rhombohedral BiFeO3 [R3c], at 7.5 GPa; DFT-PBE; net magnetic moment: 0.00 μB per atom [experiment: BiFeO3 (perovskite): saturation moment per atom 0.01 μB (in a saturating field, 5 K, weak ferromagnetism of canted antiferromagnet, epitaxial film, SQUID magnetometry)]
ErZnPb [#216], -3% equibiaxial strain in (001); DFT-PBEsol (remark: not the ground state); net magnetic moment: 0.77 μB per atom
NiN2O6 [Pa-3]; DFT-PBE; net magnetic moment: 0.22 μB per atom
Fe3Co2Ni [P-3m1]; DFT-PBEsol; net magnetic moment: 2.09 μB per atom
CrAuO2 [R-3m], at 10 GPa; DFT-PBEsol; net magnetic moment: 0.75 μB per atom
SnCrTe$_3$, free-standing 2D crystal, constrained to the GeCrTe$_3$ lattice; DFT-PBE; net magnetic moment: 0.58 μB per atom
ZnCoF$_4$ [#65]; PBEsol+U; net magnetic moment: 0.50 μB per atom
Ba2MnReSb4 [I-4m2], -0.75% uniaxial strain along [110]; DFT-PBE; net magnetic moment: 0.33 μB per atom
Fe$_3$Co [#65], uniaxial strain ε = -3% along [010]; DFT-PBE; net magnetic moment: 2.28 μB per atom [experiment: unstrained Fe0.75Co0.25 (alloy, Im-3m): saturation moment per atom 2.45 μB (magnetization)]
HfNb$_2$CrC$_4$ [#160]; optB88-vdW; net magnetic moment: 0.24 μB per atom
Ni$_4$SiPd$_3$ [#6]; DFT-PBE; net magnetic moment: 0.14 μB per atom
Sr$_2$TiRuO$_6$ [#123], pressure: 4.5 GPa; DFT-HSE06; net magnetic moment: 0.20 μB per atom
FeCo$_6$Pt [#123], -1.5% equibiaxial strain in (110); DFT-PBEsol; net magnetic moment: 1.58 μB per atom
MnFeAlSb [#4], uniaxial strain ε = +3% along [001]; DFT-PBE; net magnetic moment: 0.86 μB per atom
Tl2Ba2CuO6 [I4/mmm], +2.25% biaxial strain in the (100) plane; DFT (LDA); net magnetic moment: 0.00 μB per atom
MnBr$_2$ [#12], pressure: 0.5 GPa; DFT-PBE; net magnetic moment: 0.00 μB per atom
BaMnSb$_2$ [#139]; RPBE (remark: not the ground state); net magnetic moment: 0.93 μB per atom
PbCaFeBiO$_6$ [#216]; DFT-PBEsol; net magnetic moment: 0.29 μB per atom
CsLiMn$_3$O$_6$ [#5]; r2SCAN+rVV10; net magnetic moment: 0.27 μB per atom
Ca2HfMnO6 [Fm-3m]; DFT-r2SCAN; net magnetic moment: 0.00 μB per atom
Cs$_2$Co$_2$Zn$_4$O$_7$ [#136]; PBE+U; net magnetic moment: 0.00 μB per atom
MnGa [P213]; DFT-PBE; net magnetic moment: 1.37 μB per atom
SnVH$_3$ [#63]; DFT-PBE; net magnetic moment: 0.31 μB per atom
TiFeCl$_6$, free-standing 2D crystal; DFT-PBEsol (remark: doubtful: a reported test of magnetic order or of stability may not show what is said of it); net magnetic moment: 0.50 μB per atom
BaSrCoNiO5 [Pmmm], -3% biaxial strain in the (100) plane; DFT-PBE; net magnetic moment: 0.44 μB per atom
η-carbide Mo$_3$Ni$_3$C; DFT-PBE; net magnetic moment: 0.00 μB per atom
CaMn$_4$O$_8$ [#166]; MS2; net magnetic moment: 0.77 μB per atom
Sr$_2$TiCrO$_6$ [#123], -2.25% equibiaxial strain in (001); DFT-PBE; net magnetic moment: 0.20 μB per atom
MnSe [P63/mmc], +1.5% biaxial strain in the (10-10) plane; rSCAN; net magnetic moment: 0.00 μB per atom
FeCoNi [Imm2], +3% biaxial strain in the (001) plane; DFT (LDA); net magnetic moment: 1.62 μB per atom [experiment: unstrained Fe0.333Co0.333Ni0.333 (alloy, Fm-3m): saturation moment per atom 1.702 μB (5 K, SQUID magnetometry)]
PdNi [#166], +2% biaxial strain in (0001), no Poisson relaxation; WC; net magnetic moment: 0.53 μB per atom
CdMnS$_2$ [#164]; DFT-r2SCAN (remark: not the ground state); net magnetic moment: 1.25 μB per atom